DFT-r2SCAN gives Ta4FeGa (P4/mcc, tetragonal) a bulk modulus B of 201 GPa. DFT-HSE06 gives BiGaO4 (Cmmm, orthorhombic) a V/N of 12 Å^3/atom. DFT-r2SCAN predicts that Ti8ON7 (Fm-3m, cubic) has a r2SCAN pairing gap variation over the Fermi surface, with spin-orbit correction if any of 44 %, a London penetration depth λ_L in the clean limit of 55 nm, a r2SCAN superconducting coherence length in the clean limit, including any spin-orbit correction of 45 nm, a r2SCAN λ⟨ω²⟩ with spin-orbit correction where applied of 1147 meV² and an α²F-weighted log-average phonon energy from r2SCAN, including any correction for SOC of 34.5 meV. r²SCAN+rVV10 predicts that SrZnAsF (P4/nmm, tetragonal) has a bulk modulus B of 63 GPa. Boltzmann equation in r²SCAN+U predicts that CuMg2V2O8 (P21/c, monoclinic) (remark: without scattering by spins) has a ratio of maximum to minimum directional lattice thermal conductivity at 300 K from the Boltzmann transport equation with r2SCAN+U of 1.32, a minimum over directions of the lattice thermal conductivity κ_l at 300 K from Boltzmann transport using r2SCAN with a Hubbard U correction of 5.45 W m⁻¹ K⁻¹ and an average lattice thermal conductivity at 300 K (r2SCAN+U) of 6.58 W m⁻¹ K⁻¹. DFT-HSE06 predicts that K6CdTe4 (P63mc, hexagonal) has a calculated smallest direct band-gap energy E_g,dir of 2.38 eV. As measured, it has a band gap of 2.51 eV (powder, optical). r²SCAN+U predicts that Cr2TiO5(100) surface (Cmcm, orthorhombic) has a surface formation energy of 1.2 J/m². DFT-r2SCAN predicts that HgSnAs2 (I-42d, tetragonal) has a V/N of 29 Å^3/atom. r²SCAN+rVV10 predicts that Mn3FeGe2(011) surface (Ibam, orthorhombic) has an E_vac − E_F of 4.5 eV. r²SCAN+D4 predicts that AlGeTe3 (P-31m, trigonal) has a V/N of 30 Å^3/atom. r²SCAN+U predicts that NaTi(HPO4)(PO4) (Pc, monoclinic) has a mass per unit volume of 3.00 g/cm^3 and a formation energy ΔE_cp relative to the most competing phases of 62 meV per atom. harmonic phonons in HSE06 (as a correction to r²SCAN's) gives BaSb2B2O7 (R32, rhombohedral) a lowest HSE06 optical phonon frequency at Γ (negative if imaginary) of 73 cm-1, a maximum HSE06 phonon frequency at Γ (no NAC) of 1022 cm-1, a HSE06 frequency of the lowest cell-doubling zone-boundary mode (imaginary modes shown as negative) of 37 cm-1, a HSE06 most negative phonon frequency (0 if no imaginary modes) of 0 cm-1, an upper limit of the phonon spectrum calculated with HSE06 of 1065 cm-1 and a first moment of the normalized HSE06 phonon DOS of 458 cm-1. DFT-PBEsol predicts that Sc3PbS (Pnma, orthorhombic) has a line resistivity at 8 nm linewidth and 300 K (square cross-section) of 166.2 μΩ cm. Boltzmann equation in r²SCAN gives orthorhombic ZnGeN2 (Pna21, orthorhombic) a Wigner coherence term as a fraction of the total lattice thermal conductivity at 300 K (r2SCAN, Boltzmann transport) of 0.32 %, a κ_ph anisotropy ratio (max/min, 300 K, r2SCAN-BTE) of 1.07, a worst-direction phonon thermal conductivity k_ph at 300 K (Boltzmann transport, r2SCAN) of 61.97 W m⁻¹ K⁻¹, a mean fractional phonon linewidth at T = 300 K from r²SCAN Boltzmann transport calculations of 0.72 % and a κ_l,avg at T = 300 K (r²SCAN) of 63.99 W m⁻¹ K⁻¹. DFT-r2SCAN gives orthorhombic DyInO3 a high-frequency dielectric constant ε_∞ of 4.24. r²SCAN+rVV10 predicts that zinc-blende AlP(110) surface (F-43m, cubic) has an IP of 6.0 eV.